{"compound": "nickel monosilicide", "space_group": "#59", "system": "uniaxial [010] strain of +2.4%", "method": "PET-OMat-S (machine-learned potential)", "wavenumber of the lowest-lying optical phonon at the Brillouin zone centre (negative if imaginary) [1/cm]": 168.6}
{"compound": "Mg10GeBi", "space_group": "#5", "method": "SevenNet-0 (machine-learned potential)", "wavenumber of the lowest-lying optical phonon at the Brillouin zone centre (negative if imaginary) [1/cm]": 40.35}
{"compound": "CuAsO", "space_group": "#62", "method": "SevenNet-l3i5 (machine-learned potential)", "wavenumber of the lowest-lying optical phonon at the Brillouin zone centre (negative if imaginary) [1/cm]": 26.84}
{"compound": "SnSi7C8", "space_group": "#156", "method": "DFT-PBEsol", "wavenumber of the lowest-lying optical phonon at the Brillouin zone centre (negative if imaginary) [1/cm]": 76.50, "average high-frequency dielectric constant": 7.539, "static refractive index n(0) averaged over directions": 2.746, "Δn (ne − no)": 0.089}
{"compound": "Ga2AlAs3", "space_group": "#156", "system": "+0.8% equibiaxial strain in (0001)", "method": "PET-OMAD-S+D3(BJ) (machine-learned potential)", "wavenumber of the lowest-lying optical phonon at the Brillouin zone centre (negative if imaginary) [1/cm]": 51.51}
{"compound": "MgZnO2", "space_group": "Pmn21", "method": "MACE-MPA-0 (machine-learned potential)", "wavenumber of the lowest-lying optical phonon at the Brillouin zone centre (negative if imaginary) [1/cm]": 108.5}
{"compound": "RhCu", "space_group": "#187", "method": "PET-OMat-S (machine-learned potential)", "wavenumber of the lowest-lying optical phonon at the Brillouin zone centre (negative if imaginary) [1/cm]": 105.5}
{"compound": "Ga7P4As3", "space_group": "#146", "method": "PET-MAD-S 1.6 (machine-learned potential)", "wavenumber of the lowest-lying optical phonon at the Brillouin zone centre (negative if imaginary) [1/cm]": 87.31}
{"compound": "ZnAl", "space_group": "R-3m", "method": "DFT-PBE", "wavenumber of the lowest-lying optical phonon at the Brillouin zone centre (negative if imaginary) [1/cm]": 119.6}
{"compound": "ReSTe", "space_group": "P-6m2", "method": "PBE+D3(BJ)", "wavenumber of the lowest-lying optical phonon at the Brillouin zone centre (negative if imaginary) [1/cm]": 29.53}
{"compound": "GeSi5N8", "space_group": "#166", "system": "-0.75% equibiaxial strain in (0001)", "method": "DFT-PBEsol", "wavenumber of the lowest-lying optical phonon at the Brillouin zone centre (negative if imaginary) [1/cm]": 223.6, "average high-frequency dielectric constant": 5.506, "static refractive index n(0) averaged over directions": 2.347, "Δn (ne − no)": 0.039}
{"compound": "Bi2Te2S", "space_group": "#166", "method": "MACE-MPA-0+D3(BJ) (machine-learned potential)", "wavenumber of the lowest-lying optical phonon at the Brillouin zone centre (negative if imaginary) [1/cm]": 44.93}
{"compound": "2H-molybdenum ditelluride", "space_group": "#194", "system": "uniaxial [11-20] strain of +2%", "method": "rev-vdW-DF2", "wavenumber of the lowest-lying optical phonon at the Brillouin zone centre (negative if imaginary) [1/cm]": 24.28}
{"compound": "Cd2AsBr", "space_group": "#160", "system": "constrained to the Cd2AsI lattice", "method": "DFT (LDA)", "wavenumber of the lowest-lying optical phonon at the Brillouin zone centre (negative if imaginary) [1/cm]": 29.79}
{"compound": "PZT 50/50", "space_group": "#38", "method": "DFT-PBE", "wavenumber of the lowest-lying optical phonon at the Brillouin zone centre (negative if imaginary) [1/cm]": 45.16, "average high-frequency dielectric constant": 6.141, "static refractive index n(0) averaged over directions": 2.478, "lab value": "PbZr0.5Ti0.5O3 (alloy, P4mm): refractive index 2.54 (film, ellipsometry at 633 nm); PbZr0.5Ti0.5O3 (perovskite, P4mm): electronic permittivity 5.64 (film, spectroscopic ellipsometry)"}
{"compound": "In2AlAs3", "space_group": "#119", "system": "-3.6% equibiaxial strain in (110)", "method": "DFT-PBE", "wavenumber of the lowest-lying optical phonon at the Brillouin zone centre (negative if imaginary) [1/cm]": 44.81}
{"compound": "CoNiAl2", "space_group": "#225", "method": "EAM (force field)", "wavenumber of the lowest-lying optical phonon at the Brillouin zone centre (negative if imaginary) [1/cm]": 167.4}
{"compound": "1T-hafnium disulfide", "system": "uniaxial [1-100] strain of -1%", "method": "PBE+D3(BJ)", "wavenumber of the lowest-lying optical phonon at the Brillouin zone centre (negative if imaginary) [1/cm]": 152.1, "average high-frequency dielectric constant": 9.170, "static refractive index n(0) averaged over directions": 3.028, "lab value": "unstrained HfS2 (CdI2 type, P-3m1): electronic permittivity 6.2 (in the basal plane, 298 K, infrared reflectance); unstrained HfS2 (P-3m1): refractive index 2.49"}
{"compound": "Hg2ClI", "space_group": "#107", "method": "r2SCAN+D3(BJ)", "wavenumber of the lowest-lying optical phonon at the Brillouin zone centre (negative if imaginary) [1/cm]": 33.04}
{"compound": "AuIn", "space_group": "#123", "system": "uniaxial [001] strain of +1%", "method": "DFT-PBE", "wavenumber of the lowest-lying optical phonon at the Brillouin zone centre (negative if imaginary) [1/cm]": 50.91}
{"compound": "ScGaN2", "space_group": "#166", "method": "DFT-PBEsol", "wavenumber of the lowest-lying optical phonon at the Brillouin zone centre (negative if imaginary) [1/cm]": 134.7, "average high-frequency dielectric constant": 8.990}
{"compound": "zinc germanium nitride", "space_group": "#156", "system": "+1.5% equibiaxial strain in (0001)", "method": "DFT-PBEsol", "wavenumber of the lowest-lying optical phonon at the Brillouin zone centre (negative if imaginary) [1/cm]": 119.7}
{"compound": "Zn4S2SeTe", "space_group": "#25", "system": "-3% biaxial strain in (010), no Poisson relaxation", "method": "DFT-PBEsol", "wavenumber of the lowest-lying optical phonon at the Brillouin zone centre (negative if imaginary) [1/cm]": 34.79}
{"compound": "Ga2PAs", "space_group": "#115", "system": "+2.25% [110]/[001] shear strain", "method": "DFT-PBE", "wavenumber of the lowest-lying optical phonon at the Brillouin zone centre (negative if imaginary) [1/cm]": 69.98}
{"compound": "V4AlTe8", "space_group": "#216", "method": "SevenNet-0 (machine-learned potential)", "wavenumber of the lowest-lying optical phonon at the Brillouin zone centre (negative if imaginary) [1/cm]": 58.82}
{"compound": "zincblende zinc sulfide", "space_group": "#216", "system": "+4.5% [110]/[001] shear strain", "method": "DFT-PBEsol", "wavenumber of the lowest-lying optical phonon at the Brillouin zone centre (negative if imaginary) [1/cm]": 274.8}
{"compound": "Pb2TiHfO6", "space_group": "#38", "method": "MACE-MPA-0 (machine-learned potential)", "wavenumber of the lowest-lying optical phonon at the Brillouin zone centre (negative if imaginary) [1/cm]": -66.14}
{"compound": "MoSiC2", "space_group": "#156", "system": "+2.4% biaxial strain in (0001), no Poisson relaxation", "method": "PET-OMat-S (machine-learned potential)", "wavenumber of the lowest-lying optical phonon at the Brillouin zone centre (negative if imaginary) [1/cm]": 142.1}
{"compound": "rocksalt scandium nitride", "space_group": "#225", "system": "+1.12% [110]/[001] shear strain", "method": "PW91", "wavenumber of the lowest-lying optical phonon at the Brillouin zone centre (negative if imaginary) [1/cm]": 287.4}
{"compound": "SrZrO2Te", "space_group": "#123", "method": "r2SCAN+D3(BJ)", "wavenumber of the lowest-lying optical phonon at the Brillouin zone centre (negative if imaginary) [1/cm]": -171.4}
{"compound": "CoAl3", "space_group": "#221", "system": "uniaxial ε_[111] = +2.4%, ε⊥ = 0", "method": "SevenNet-l3i5 (machine-learned potential)", "wavenumber of the lowest-lying optical phonon at the Brillouin zone centre (negative if imaginary) [1/cm]": 110.7}
{"compound": "PbZnSSe", "space_group": "#25", "method": "PET-OMat-S (machine-learned potential)", "wavenumber of the lowest-lying optical phonon at the Brillouin zone centre (negative if imaginary) [1/cm]": -99.33}